Simulation summary

Compound; Space group; System; experimental value; Functional; Result
SiC; P3m1; +2% biaxial strain in the (11-20) plane; unstrained SiC (cubic, F-43m): smallest direct gap = 6.0 eV (300 K); WC; calculated smallest valence-to-conduction band gap at the same k-point 2.655 eV
cotunnite HfO2; Pnma; -; HfO2 (monoclinic, P21/c): smallest direct gap = 5.61 eV (powder, 300 K, diffuse reflectance); r²SCAN; calculated smallest valence-to-conduction band gap at the same k-point 3.944 eV
Ge2TeS3; C2; -; -; HSEsol; "calculated smallest valence-to-conduction band gap at the same k-point 2.674 eV; median photon energy of the optical transitions 5.965 eV"
orthorhombic Mo2ReTe8V; Imm2, No. 44; under biaxial strain of +2% in the (010) plane, other dimensions fixed; -; rev-vdW-DF2; calculated smallest valence-to-conduction band gap at the same k-point 0.607 eV
orthorhombic ordered Cs2AuAs0.5P0.5; Amm2, No. 38; -0.8% [100] uniaxial strain; -; GGA-PBEsol; calculated smallest valence-to-conduction band gap at the same k-point 0.804 eV
tetragonal C4H8I4Sn; P-421c, No. 114; -; -; DD-r2SCANH; calculated smallest valence-to-conduction band gap at the same k-point 5.594 eV
Li2Sn2Se3; C2/m; -; -; HSE; calculated smallest valence-to-conduction band gap at the same k-point 0.856 eV
calcite-type BInO3; -; +2% [1-100] uniaxial strain; -; GGA-PBEsol; calculated smallest valence-to-conduction band gap at the same k-point 3.233 eV